Q: What does r2SCAN meta-GGA give for trigonal Ga₇Al₄As₁₁ (#156)?
A: The net moment is 0.0 μB/atom.

Task: estimate the r2SCAN meta-GGA result for monoclinic ZrMoO₅ (#15).
Answer: net moment 0.0 μB/atom

Task: estimate the r2SCAN meta-GGA result for trigonal Nb₆Mn₆BeSi₃As₂ (#143).
Answer: bulk modulus 154 GPa

Q: What does r2SCAN+rVV10 give for orthorhombic TiSn₃Sb₅ (#47)?
A: The energy of formation is -0.1 eV/atom.

Q: What does r2SCAN meta-GGA give for orthorhombic TmCrGe (#74) (remark: 4f moments left out)?
A: The largest atomic moment is 2.74 μB, the magnetisation is 0.00 T and the size of the spin polarisation at Fermi level is 0.00 %.

Task: estimate the r2SCAN+rVV10 result for Bi2SnTe5 (P4/mmm).
Answer: density 7.76 g/cm³, energy above competing phases 176 meV/atom, cohesive energy 2.70 eV/atom and states at Fermi level 0.48 per eV per atom

Task: estimate the an optimally tuned hybrid (PBE-based) result for tetragonal barium oxide (#87).
Answer: tuned share of exact exchange at short range 22.7 % and spread of the Wannier function that it's tuned on 1.75 Å²

Task: estimate the r2SCAN+rVV10 result for triclinic Zn₂Nb₂Te₅ (#1).
Answer: volume 27 Å³/atom

Q: What does r2SCAN+rVV10 give for MoNi2ZnP3 (P4/nmm) (remark: the magnetic order is undecided)?
A: The largest atomic moment is 0.46 μB, the magnetisation is 0.00 T, the size of the spin polarisation at Fermi level is 0.00 % and the lead of parallel spins over the best other order is -1 meV per magnetic atom.

Task: estimate the r2SCAN meta-GGA result for trigonal Ga₂AlB₃ (#147).
Answer: energy of formation 0.1 eV/atom

Q: What does r2SCAN+U give for monoclinic LaV₃O₆ (#14)?
A: The largest atomic moment is 1.55 μB and the lead of parallel spins over the best other order is -8 meV per magnetic atom.

Q: What does r2SCAN+rVV10 give for ZnBe2Se3 (P31)?
A: The energy of formation is -0.9 eV/atom.

Task: estimate the r2SCAN+rVV10 result for monoclinic Bi₂GaSnTe₆ (#12).
Answer: net moment 0.0 μB/atom

Task: estimate the r2SCAN+U result for trigonal Fe₂RuO₅ (#165).
Answer: largest atomic moment 3.91 μB, magnetisation 0.00 T and size of the spin polarisation at Fermi level 0.00 %

Q: What does r2SCAN meta-GGA give for KSb (P21/c)?
A: The bulk modulus is 16 GPa.

Q: What does r2SCAN meta-GGA give for orthorhombic Ba₂Mn₂P₃H (#63)?
A: The energy of formation is -0.9 eV/atom.

Task: estimate the r2SCAN meta-GGA result for monoclinic Sn₆Ge (#4).
Answer: density 5.58 g/cm³, energy above competing phases 32 meV/atom, cohesive energy 3.32 eV/atom and states at Fermi level 0.01 per eV per atom

Q: What does r2SCAN+rVV10 give for triclinic IrO(AsO₄) (#1)?
A: The net moment is 0.0 μB/atom.

Q: What does r2SCAN+rVV10 give for PbFCl-type PrOCl (P4/nmm)?
A: The energy of formation is -3.4 eV/atom.
Measurements on it find a formation enthalpy of -1014 kJ/mol (powder, average of published experimental values).

Q: What does GGA-PBEsol give for Ti3BO (Cmcm)?
A: The bulk modulus is 211 GPa.

Task: estimate the r2SCAN meta-GGA result for tetragonal LiMnC (#129).
Answer: net moment 0.0 μB/atom

Task: estimate the r2SCAN meta-GGA result for ZrMoO4 (P-1).
Answer: volume 11 Å³/atom

Q: What does LDA against the same mixture relaxed again give for cubic Ta₂Ni₃CuGa₂ (#224) (compare: mixture)?
A: The energy in LDA above the mixture of its competing phases is 75 meV per atom.

Task: estimate the r2SCAN meta-GGA result for rhombohedral Mg₂ScNbO₆ (#146).
Answer: bulk modulus 161 GPa